When lead monoxide [Cmce] is calculated with SevenNet-l3i5 (machine-learned potential) (remark: doubtful: it includes the strain energy of another functional's geometry), the ΔHf is -1.07 eV per atom. Experiment gives PbO (phase not stated) a formation enthalpy of -217 kJ/mol (298 K).

We ran GGA-PBEsol on HfZrO4 [Pmmn] and found that its ΔHf is -3.59 eV per atom.

We ran rSCAN on Cs2CO3 [P63/mcm] and found that its ΔHf is -1.78 eV per atom. Experimentally, Cs2CO3 (P21/c) has a formation enthalpy of -1119 kJ/mol, or -1.933 eV/atom (298 K).

When La₂MnAlO₆ [P4/mmm] is calculated with GGA-PBE (remark: doubtful: it includes the strain energy of another functional's geometry), the ΔHf is -2.85 eV per atom.

We ran r²SCAN+rVV10 on ZrNiGe2Si2 [C2] and found that its ΔHf is -0.04 eV per atom.

We ran GGA-PBE on NdCr₄C [Cmmm] and found that its ΔHf is 0.25 eV per atom.

We ran AM05 on Au2In2SeS3 [C2] (remark: doubtful: it includes the strain energy of another functional's geometry) and found that its ΔHf is -0.27 eV per atom.

We ran SCAN on Fe₂AlB₂ MAB phase (remark: doubtful: it includes the strain energy of another functional's geometry) and found that its ΔHf is -0.38 eV per atom.

We ran GGA-PBE on Co3S4 [Fd-3m] and found that its ΔHf is -0.53 eV per atom. Measurements on Co3S4 (Fd-3m) find a formation enthalpy of -347.5 kJ/mol (linnaeite, 298 K).

When Co2GaAl2 [P3m1] is calculated with GGA-PBEsol, the ΔHf is -0.42 eV per atom.

When CoAgAl2 [P4/mmm] is calculated with GGA-PBEsol, the ΔHf is -0.35 eV per atom.

When RuCo₂Cu [Cm] is calculated with SevenNet-0 (machine-learned potential), the ΔHf is 0.18 eV per atom.

We ran GGA-PBE on RhCoAs [Pnma] and found that its ΔHf is -0.30 eV per atom.

We ran SevenNet-l3i5 (machine-learned potential) on LiNbSe₃ [C2/m] (remark: doubtful: it relaxed to a cell whose proportions differ from the given one's by over 8%) and found that its ΔHf is -0.82 eV per atom.

When In₄SbAlN₆ [P3m1] is calculated with PW91 (remark: doubtful: it includes the strain energy of another functional's geometry), the ΔHf is 0.05 eV per atom.

When Pd₂GeSi [P2₁/m] is calculated with GGA-PBEsol, the ΔHf is -0.55 eV per atom.

We ran PBE+D3 on carborundum [Pmma] and found that its ΔHf is 0.51 eV per atom. In experiments on SiC (phase not stated), the formation enthalpy is -65.3 kJ/mol (298 K, marked uncertain).

We ran GGA-PBEsol on CuZrH₆ [R3̄m] and found that its ΔHf is -0.05 eV per atom.

We ran GGA-PBE on fluorite-type PtGa₂ [Fm3̄m] and found that its ΔHf is -0.59 eV per atom.

We ran GGA-PBEsol on Pb₂CaWO₆ [Fm3̄m] and found that its ΔHf is -1.99 eV per atom.

We ran DFT-LDA on Sr₂HfSnO₆ [C2/m] and found that its ΔHf is -3.35 eV per atom.

We ran PET-OMat-S (machine-learned potential) on Mn₂PtPd [Pmmm] (remark: doubtful: it relaxed to a cell whose proportions differ from the given one's by over 8%) and found that its ΔHf is -0.30 eV per atom.

We ran GGA-PBEsol on tetragonal dimolybdenum nitride and found that its ΔHf is -0.43 eV per atom. In the lab, Mo2N (I41/amd) shows a formation enthalpy of -69.61 kJ/mol (powder, 298 K, combustion calorimetry).

We ran optB88-vdW on TaWMo₂Se₈ [Pmm2] (remark: doubtful: it includes the strain energy of another functional's geometry) and found that its ΔHf is -0.64 eV per atom.

When InCuH2O2 [C2] is calculated with r²SCAN+D3(BJ) (remark: doubtful: it includes the strain energy of another functional's geometry), the ΔHf is -0.74 eV per atom.

We ran r²SCAN on FeCoB2 [I-4m2] (remark: doubtful: it includes the strain energy of another functional's geometry) and found that its ΔHf is -0.27 eV per atom.

When CrSeO₄ [C2/c] is calculated with revPBE, the ΔHf is -0.67 eV per atom.

We ran GGA-PBE on PtCuAl₃ [P3m1] (remark: doubtful: it includes the strain energy of another functional's geometry) and found that its ΔHf is -0.58 eV per atom.

When PbSi3C2Ge2 [Amm2] is calculated with GGA-PBEsol, the ΔHf is 0.48 eV per atom.

We ran GGA-PBEsol on TiCo2Ag [P4/mmm] and found that its ΔHf is -0.05 eV per atom.

When tetragonal strontium tin oxide [I4/mcm] is calculated with SevenNet-l3i5 (machine-learned potential), the ΔHf is -2.21 eV per atom.

We ran r²SCAN on Al4NP2As [R3m] (remark: doubtful: it includes the strain energy of another functional's geometry) and found that its ΔHf is -0.65 eV per atom.